DFT results

Formula & Space group & System & Theory & Result & experiment \\
\hline
Cd3Zn3S2Se4 & P3m1 & - & GGA-PBEsol & compression modulus 60 GPa & - \\
yttrium oxyorthogermanate & Cmc21 & - & r²SCAN & V/N 13 Å³/atom & Y2GeO5 (C2/c): volume = 14.09 Å³/atom (300 K, diffraction) \\
TiIr3 & Pm-3m & on the lattice of TiNi3 & HSE & lowest zone-center optical phonon frequency (negative if imaginary) 208.0 cm⁻¹ & - \\
Y2PSb & P4/mmm & - & TM & DOS near EF (about ±0.2 eV) 0.106 states/eV per atom & - \\